{"compound": "ScNi5", "space_group": "Cmmm, #65", "method": "GGA-PBEsol", "bulk modulus K [GPa]": 182}
{"compound": "CuSiSO2", "space_group": "Pmc2_1, #26", "system": "at 2 GPa", "method": "HSE06+D3(BJ)", "largest on-site spin moment [μB]": 0.561}
{"compound": "Nb2N", "space_group": "R-3m, #166", "method": "GGA-PBEsol", "lowest zone-center optical phonon frequency (negative if imaginary) [cm-1]": 158.4}
{"compound": "solid hydrogen peroxide (HO)", "method": "DFT-LDA", "average volume per atom [Å³/atom]": 6.5, "experimental value": "volume = 8.24 Å³/atom (diffraction)"}
{"compound": "Ba4SbP", "space_group": "P4/mmm, #123", "system": "at the lattice parameters of Ba4AsP", "method": "r2SCAN+SOC", "density of states N(E) averaged over approximately E_F ± 0.2 eV [states/eV per atom]": 0.523}
{"compound": "SrBaO2", "space_group": "I4_1/amd, #141", "method": "MS2", "remark": "doubtful: it includes the strain energy of another functional's geometry", "ΔE_f [eV per atom]": -2.75}
{"compound": "VMoN2", "space_group": "Pnnm, #58", "method": "PET-MAD-S 1.6 (machine-learned potential)", "average volume per atom [Å³/atom]": 9.4}
{"compound": "BaSrAg2P2", "space_group": "P-3m1, #164", "method": "GGA-PBEsol", "bulk modulus K [GPa]": 61}
{"compound": "BaAl2Se4", "space_group": "Ama2", "method": "r2SCAN+D4", "effective mass of electrons [m0]": 0.77}
{"compound": "NbRuAl2", "space_group": "P4/mmm", "method": "GGA-PBEsol", "ΔE_f [eV per atom]": -0.48}
{"compound": "Ba2HfSe4", "space_group": "I4/mmm, #139", "method": "PBEsol+D3(BJ)", "remark": "without LO-TO splitting", "highest Γ-point phonon frequency [cm-1]": 260}
{"compound": "LaAu2AgGa2", "space_group": "P-3m1, #164", "method": "AM05", "average volume per atom [Å³/atom]": 19.9}